DFT results

B3LYP-D3(BJ) energies with OrbMol vibrations in transition-state theory and a hole-coating simulation predicts that CH3Si[N(CH3)2]3 at T = 350 °C has a common logarithm of the covered fraction of the less reactive surface of -7.84.

r2SCAN+rVV10 gives orthorhombic NbO2Br in Pnma a magnetization M of 0.00 μB per atom.

r2SCAN+rVV10 predicts that TlAgTe in Pnma has a volume per atom of 27.7 Å^3/atom. Experimentally, it has a volume of 27.63 Å³/atom (diffraction).

PBE predicts that LaNiAsO in P4/nmm has a formation energy per atom of -1.88 eV atom⁻¹.

r2SCAN+D4 gives alpha-GeSe in Pnma a crystal density of 5.25 g cm⁻³ and a formation energy ΔE_cp relative to the most competing phases of 18 meV per atom. As measured, it has a density of 5.6 g/cm³.

r2SCAN gives monoclinic Li2SnO3 in C2/m a bulk modulus of 99 GPa.

r2SCAN+rVV10 gives the orthorhombic LaPd2Pb(001) surface in Pmma a surface formation energy of 0.68 J m⁻².

VASP (r2SCAN) predicts that GaAs at strain ε = +0.26% (Si content 1×10¹³ cm⁻³) (remark: the next with an even envelope) has a separation from the next energy level of 10.6 meV.

learned potential, on a structure that it relaxed and DFT didn't predicts that the tetragonal HfGeTe(001) surface in P4/nmm has a ΔE_ads of H* (MLFF energy, MLFF-optimised geometry) of 0.81 eV, an energy of adsorption of OH from a machine-learning force field (MLFF) at the MLFF-relaxed geometry of 0.88 eV and an adsorption energy difference E_ads(H) − E_ads(OH) from MLIP relaxations of -0.08 eV.

DD-r2SCANH with spin-orbit coupling predicts that trigonal Cs2TiF6 in P-3m1 has a lowest direct band-to-band transition energy minus band gap in DD-r2SCANH of 0.00 eV.

a calculation of Ce³⁺'s light (PBEsol ΔSCF and a learned potential's force constants) gives matlockite-type SrBrF in P4/nmm a width of each of the two Ce³⁺ emission bands at 300 K of 245 meV.

PBEsol gives tetragonal Sc5Sb3 in P4/nmm a formation energy per atom of -0.88 eV atom⁻¹. Experimentally, Sc5Sb3 (Pnma) has a formation enthalpy of -763.2 kJ/mol (powder, 298 K, high-temperature direct synthesis calorimetry).

r2SCAN predicts that the rhombohedral La3Hf5Be12(0001) surface in R-3m has a surface formation energy of 0.56 J m⁻².

r2SCAN predicts that orthorhombic RaSrNi2Si2 in C2221 has a magnetization M of 0.00 μB per atom.

HSE06 defect energies with mass action gives WS2 with Nb impurities at 10^20.46 cm⁻³, grown at 1100 °C under conditions corresponding to 0.85 on a scale from anion-poor (0) to anion-rich (1) (remark: an upper limit) a log10(compensating charge concentration [cm^-3]) of 12.

r2SCAN predicts that trigonal Ti2Ag2O in P-3m1 has a formation energy per atom of -1.01 eV atom⁻¹.